First-principles data

Mn3Nb2Ru3 (Cmmm), on the lattice of Nb2V3Ru3 | r2SCAN | calculated bandgap energy 0.00 eV
Sn2As2Se5 (P-3m1), P-3m1 ordering, 0% unlike pairs | HSE06 | calculated bandgap energy 0.00 eV
Zn4P6N12S (I-43m) | PBEsol | calculated bandgap energy 4.26 eV
CCl3F3Si (C2/m), ε_[100] = +2.4%, uniaxial | SOGGA | calculated bandgap energy 6.25 eV
TiSHCl (R3m) | TASK | calculated bandgap energy 1.75 eV
GaV2C MAX phase | WC | calculated bandgap energy 0.00 eV
Ba2CuAg3O4 (C2/m), +1.2% biaxial strain in the (001) plane | rev-vdW-DF2 | calculated bandgap energy 1.63 eV
Pt5PbP (platinum lead phosphide) (P4/mmm), +2.4% biaxial (110) strain at constant perpendicular cell length | rVV10 | calculated bandgap energy 0.00 eV
CrRu2MgZn intermetallic (Pmmn) | r2SCAN+SOC | calculated bandgap energy 0.00 eV
LiRuPb2O6 (lithium ruthenium lead oxide) (I4/m) | rMS-RPBEl | calculated bandgap energy 0.00 eV
Mg3Y2Co2 intermetallic (C2/m), +4.5% biaxial (010) strain at constant perpendicular cell length | PBEsol | calculated bandgap energy 0.00 eV
Pb7SnS6Se2 (P2/m) | LDA (remark: doubtful: the gap is so narrow that the bands may be crossed or inverted) | calculated bandgap energy 0.12 eV
TiSi3NbC5 (P3m1) | GAM | calculated bandgap energy 0.00 eV
B20 chromium monogermanide, ε_[111] = +0.75%, uniaxial | LDA | calculated bandgap energy 0.00 eV
Mn2CuGe (manganese copper germanide) (P4/mmm), up-up-down-down spin configuration | AM05 | calculated bandgap energy 0.00 eV
Pt3ZrGe2Si2 (Pm) | HSE03+SOC | calculated bandgap energy 0.00 eV
C50H48N6Se2 (P-1) | PBE0 | calculated bandgap energy 1.77 eV
PbSi5Se8 (C2/m) | HSE06 | calculated bandgap energy 0.00 eV
Cu2HgSnSeS2Te (Cm) | PBEsol+D3(BJ) | calculated bandgap energy 0.00 eV
GaAlPAs (Pmm2) | GW (G0W0@HSE06) | calculated bandgap energy 2.18 eV
gurimite (barium orthovanadate), ε_[1-100] = +0.5%, uniaxial | PBEsol | calculated bandgap energy 3.72 eV; vs measured: unstrained Ba3V2O8 (R-3m): band gap 3.57 eV (powder, UV-vis diffuse reflectance)
NbPd3Pt5 intermetallic (Imm2) | MS0 | calculated bandgap energy 0.00 eV
SbGaF6 (R-3) | HSE06 | calculated bandgap energy 5.24 eV
PtMoSe4 (platinum molybdenum selenide) (C2/m) | r2SCAN+rVV10 | calculated bandgap energy 0.00 eV
PbH4 (lead hydride) (C2/c), under an applied pressure of 2 GPa | rev-vdW-DF2 | calculated bandgap energy 3.08 eV
C6H2B2Cl2Se4 (P-1), -3% biaxial (001) strain at constant perpendicular cell length | BEEF-vdW | calculated bandgap energy 2.83 eV
Be3Cd5S7Te (Cm), ε_[010] = -2%, uniaxial | r2SCAN0 | calculated bandgap energy 3.19 eV
MoRuSi (molybdenum ruthenium silicide) (Pnma) | r2SCAN | calculated bandgap energy 0.00 eV
Sc2PdSb3 (scandium palladium antimonide) (P-4m2) | HSE12s | calculated bandgap energy 0.00 eV
stannous sulfide (SnS) (P4/nmm), initial space group Cmce | HSE06@PBE (remark: doubtful: differences from other cells or methods may come from unequal k-meshes, smearings or other settings) | calculated bandgap energy 0.60 eV; vs measured: SnS (orthorhombic distorted rocksalt): band gap 1.1 eV
2H-CuScO2 | PBEsol | calculated bandgap energy 2.30 eV; vs measured: CuScO2 (phase not stated): band gap 3.5 eV
β-stannous selenide (Cmcm), ε_[001] = +1%, uniaxial | HSE06@PBE | calculated bandgap energy 0.50 eV; vs measured: unstrained SnSe (orthorhombic GeS type, Pnma): band gap 0.9 eV